{"formula": "Ba2AgCu", "sg": "P2_1/m, #11", "xc": "DFT-PBEsol", "density of states within about 0.2 eV of the Fermi level [states/eV per atom]": 0.749, "shear modulus (Hill average) [GPa]": 11.20, "Young's modulus (Hill average) [GPa]": 28.77, "Poisson's ratio (Hill average)": 0.285, "longitudinal speed of sound in a polycrystal [km/s]": 2.555, "transverse speed of sound in a polycrystal [km/s]": 1.402}
{"formula": "Ti2NAs", "sg": "R3m, #160", "case": "(11-20) surface, 9.4 Å thick", "xc": "r2SCAN+D3(BJ)", "density of states within about 0.2 eV of the Fermi level [states/eV per atom]": 0.430}
{"formula": "TiNb", "sg": "P4/nmm, #129", "xc": "OFR2", "density of states within about 0.2 eV of the Fermi level [states/eV per atom]": 1.660, "mean Fermi velocity [10⁵ m/s]": 3.257}
{"formula": "Ti2Fe", "sg": "I4/mmm", "case": "(100) surface, 8.9 Å film", "xc": "DFT-PBEsol", "density of states within about 0.2 eV of the Fermi level [states/eV per atom]": 1.290, "spin polarisation near the Fermi level [%]": -10.44, "largest spin moment on one atom [μB]": 1.465}
{"formula": "Mg3RhPt2", "sg": "P-3m1, #164", "case": "(10-10) surface, 3.8 Å thick", "xc": "optB88-vdW", "remark": "doubtful", "density of states within about 0.2 eV of the Fermi level [states/eV per atom]": 0.789}
{"formula": "AuNiBi2", "sg": "P-3m1, #164", "xc": "DFT (LDA)", "density of states within about 0.2 eV of the Fermi level [states/eV per atom]": 0.474, "mean Fermi velocity [10⁵ m/s]": 6.167}
{"formula": "Ti2Pd", "case": "thin film exposing the (101) face, t ≈ 12 Å, outermost Ti atoms replaced with Hf", "xc": "HISS", "density of states within about 0.2 eV of the Fermi level [states/eV per atom]": 0.608}
{"formula": "Ti4MoCo3", "sg": "P4/mmm", "case": "(110) surface, 8.5 Å film", "xc": "hybrid DFT (HSE06)", "density of states within about 0.2 eV of the Fermi level [states/eV per atom]": 0.445}
{"formula": "Sc3Ir2Sn", "sg": "P4/mmm", "xc": "DFT (r2SCAN)", "density of states within about 0.2 eV of the Fermi level [states/eV per atom]": 0.360}
{"formula": "uranium trisilicide", "sg": "Pm-3m, #221", "case": "(311) surface, 12.0 Å thick", "xc": "HSEsol", "density of states within about 0.2 eV of the Fermi level [states/eV per atom]": 0.588}
{"formula": "ScPt5Zn4", "sg": "P4/mmm", "xc": "vdW-DF-C09", "density of states within about 0.2 eV of the Fermi level [states/eV per atom]": 0.322}
{"formula": "Ti3RhPt2", "case": "thin film exposing the (110) face, ~8 Å slab cut parallel to {110} of the tetragonal parent structure, with Ni occupying the outermost Pt sites", "xc": "hybrid DFT (HSE06)", "density of states within about 0.2 eV of the Fermi level [states/eV per atom]": 0.787}
{"formula": "MgHfZrZn", "sg": "P4mm", "xc": "HISS+SOC", "density of states within about 0.2 eV of the Fermi level [states/eV per atom]": 0.672, "mean Fermi velocity [10⁵ m/s]": 3.772}
{"formula": "PtCuZn3", "sg": "C2/c, #15", "case": "(001) surface, 8.7 Å thick", "xc": "AM05", "remark": "doubtful", "density of states within about 0.2 eV of the Fermi level [states/eV per atom]": 0.352}
{"formula": "FePt2Ni2", "sg": "R3m, #160", "xc": "r2SCAN+rVV10", "density of states within about 0.2 eV of the Fermi level [states/eV per atom]": 0.817, "spin polarisation near the Fermi level [%]": -58.92, "largest spin moment on one atom [μB]": 3.147}
{"formula": "MoGaO4", "sg": "I4_1md, #109", "case": "(110) surface, 4.6 Å thick", "xc": "DFT-PBEsol", "density of states within about 0.2 eV of the Fermi level [states/eV per atom]": 0.281, "spin polarisation near the Fermi level [%]": 65.41, "largest spin moment on one atom [μB]": 0.467}
{"formula": "Ti2PS2", "sg": "R-3m, #166", "xc": "optB88-vdW", "density of states within about 0.2 eV of the Fermi level [states/eV per atom]": 0.496}
{"formula": "Pd4Cu3Al2", "sg": "P-3m1", "case": "(10-11) surface, 9.9 Å film", "xc": "r2SCAN+SOC", "remark": "doubtful", "density of states within about 0.2 eV of the Fermi level [states/eV per atom]": 0.398}
{"formula": "Ta3Mo5", "sg": "I4/mmm", "case": "(100) surface, 4.5 Å film", "xc": "DFT-PBEsol", "remark": "doubtful", "density of states within about 0.2 eV of the Fermi level [states/eV per atom]": 1.253}
{"formula": "MgTiNi", "sg": "P4/nmm, #129", "case": "(100) surface, 6.0 Å thick", "xc": "DFT-PBEsol", "density of states within about 0.2 eV of the Fermi level [states/eV per atom]": 0.761}
{"formula": "Sc3Pd2", "sg": "P4/mbm, #127", "case": "(100) surface, 10.9 Å thick", "xc": "hybrid DFT (HSE06)", "density of states within about 0.2 eV of the Fermi level [states/eV per atom]": 0.622}
{"formula": "V4Pd", "sg": "Fmmm, #69", "case": "(100) surface, 10.7 Å thick", "xc": "DFT-PBEsol", "density of states within about 0.2 eV of the Fermi level [states/eV per atom]": 1.294}
{"formula": "HfPo", "sg": "P6_3/mmc, #194", "case": "(10-10) surface, 9.6 Å thick", "xc": "DFT (r2SCAN)", "density of states within about 0.2 eV of the Fermi level [states/eV per atom]": 0.700}
{"formula": "MnCoGe", "sg": "P6_3/mmc, #194", "experiment": "ordered moment 2.4 μB (hexagonal Ni2In-type, for Mn, NMR)", "xc": "DFT (r2SCAN)", "density of states within about 0.2 eV of the Fermi level [states/eV per atom]": 0.387, "spin polarisation near the Fermi level [%]": -1.25, "largest spin moment on one atom [μB]": 3.663}